Computed values

DFT-PBE run on Na2LiAlF6 (space group Fm-3m, No. 225) finished: E_f = -3.14 eV per atom
SCAN run on MgC2 (space group I4/mmm), (001) surface, 16.9 Å film finished: CBM depth below vacuum = 4.66 eV
DFT (LDA) run on Ge3Si3N8 (space group C2, No. 5), Ge-site Sb (site 1 of 2), 1 of 6 replaced finished: theoretical largest gap near EF = 1.683 eV, theoretical energy gap between occupied and unoccupied states = 0.000 eV
SCAN run on In4GaP5 (space group Imm2, No. 44) (remark: doubtful: it includes the strain energy of another functional's geometry) finished: E_f = -0.36 eV per atom
optB88-vdW run on Hf2ZrS4Te2 (space group C2/m), sheet, 2 layers finished: electron effective mass = 0.46 m0
DFT-PBEsol run on Cu3NiZn4 (space group I4/mmm, No. 139) finished: cell volume per atom = 12.1 Å3/atom
DFT-PBEsol run on KNbSe2 (space group P6_3/mmc, No. 194), Se-site As, (0001)-oriented, in-plane biaxial strain of -2%, 1 of 16 sites doped (remark: doubtful: it includes the strain energy of another functional's geometry) finished: substitutional energy = 1.40 eV
DFT (LDA) run on Sc2AsP (space group P4/mmm, No. 123) finished: cell volume per atom = 18.5 Å3/atom
DFT-PBE run on MnTe2 (space group Pa-3), (001) surface, 6.7 Å film (remark: doubtful) finished: magnetic moment = 1.10 μ_B/atom
rVV10 run on Mo3WS8 (space group Imm2, No. 44), neutral S-site vacancy (site 4 of 4), 24-atom supercell, referenced to the pure elements finished: E_form = 3.22 eV
DFT-PBEsol run on AgAl3(11-20) (space group P-6m2, No. 187), 10.1 Å thick layer finished: theoretical VBM–CBM gap = 0.00 eV
rVV10 run on alpha-tin monosulfide, two-dimensional (2D) nanosheet, 3-layer slab finished: ionisation energy = 4.72 eV [observed: SnS (Pnma): ionisation energy = 4.71 eV (single crystal, 300 K, XPS)]
revPBE run on ZrO2 (zirconia) (space group Pca2_1, No. 29), (100) face, 10.6 Å thick layer finished: CBM depth below vacuum = 2.94 eV [observed: ZrO2 (phase not stated): electron affinity = 2.5 eV]
DFT-PBE run on D023 ZrAl3 (space group I4/mmm) (remark: doubtful: it relaxed to a cell whose proportions differ from the given one's by over 8%) finished: cell volume per atom = 17.4 Å3/atom [observed: volume = 17.26 Å³/atom (diffraction)]
r²SCAN+SOC run on BaSi (barium monosilicide) (space group Cmcm, No. 63), (100) face, 4.9 Å thick layer finished: density of electronic states g(E) within roughly 0.2 eV on either side of the Fermi level = 1.112 states/eV per atom
WC run on SnPb3S2Se2, sheet finished: theoretical VBM–CBM gap = 1.22 eV
vdW-DF run on Mo3SnS8 (space group P-6m2, No. 187) (remark: doubtful: it includes the strain energy of another functional's geometry) finished: E_f = -0.78 eV per atom
PBE+D3 run on Sr2CuO3 (space group Immm), (001) surface, 6.4 Å film finished: theoretical VBM–CBM gap = 0.00 eV [observed: bulk Sr2CuO3 (single-chain cuprate, Immm): band gap = 1.5 eV]
DFT-PBE run on pyrite-type nickel disulfide (space group Pa-3, No. 205), neutral Ni-site vacancy, nickel-rich, 24 atoms/cell (remark: doubtful: it includes the strain energy of another functional's geometry) finished: E_form = 0.88 eV
DFT-r2SCAN run on MgCdS2(11-20) (space group P3m1, No. 156), 8.2 Å thick layer finished: ionisation energy = 6.60 eV
DFT-PBEsol run on MgZn2SeTe2 (space group Imm2), (100) surface, 8.5 Å film finished: γ_surf = 0.32 J/m²
GFN1-xTB (tight binding) run on In4AlGa3P6As2 (space group Pm, No. 6) finished: E_mix (ref. In2Ga2P3As and In2Al2P3As, both R3m) = -10.64 meV per atom
r²SCAN+rVV10 run on α-bismuth ferrite, neutral Fe-site vacancy, 30-atom supercell, referenced to the pure elements (remark: doubtful: it includes the strain energy of another functional's geometry) finished: E_form = 5.30 eV
DFT-PBEsol run on TiTa6 (space group R-3) finished: density of electronic states g(E) within roughly 0.4 eV on either side of the Fermi level = 1.395 states/eV per atom
rSCAN run on MgYAg (space group P31m, No. 157), Ag-site Au (9-fold site), 1 of 9 replaced (remark: doubtful: it includes the strain energy of another functional's geometry) finished: substitutional energy = -1.39 eV
DFT (LDA) run on SnSi3O8 (space group Pmmm, No. 47) finished: theoretical largest gap near EF = 2.896 eV, theoretical energy gap between occupied and unoccupied states = 2.896 eV
RPBE run on W2Se3S (space group Cm, No. 8), two-dimensional (2D) nanosheet, 1 monolayer (remark: doubtful) finished: CBM depth below vacuum = 3.49 eV
PET-MAD-S 1.6 (machine-learned potential) run on Na2AgAs (space group Cmcm, No. 63) finished: cell volume per atom = 22.7 Å3/atom [observed: Na2AgAs (C2221): volume = 22.60 Å³/atom (diffraction)]
DFT-PBEsol run on tetragonal diplatinum silicide, Si-site Ge, 1 of 8 replaced finished: unit cell dimension a = 3.938 angstrom, lattice constant c = 5.972 angstrom, avg. dopant–NN distance (8 neighbors) = 2.514 angstrom, per-atom volume change ΔV/V0 = 0.924 %
rSCAN run on Zr2NbWC4 (space group P-1) finished: density of electronic states g(E) within roughly 0.4 eV on either side of the Fermi level = 0.308 states/eV per atom
DFT-PBE run on InYAl2N4 (space group P3m1, No. 156) finished: unit cell dimension a = 3.396 angstrom, lattice constant c = 11.07 angstrom
rev-vdW-DF2 run on GeBi2Te4 (space group R-3m, No. 166), two-dimensional (2D) nanosheet, 1 monolayer finished: nearest-neighbor distance averaged over all atoms = 3.040 angstrom, geometric thickness (center to center of the outermost atoms) = 11.08 angstrom, unit cell dimension a = 4.336 angstrom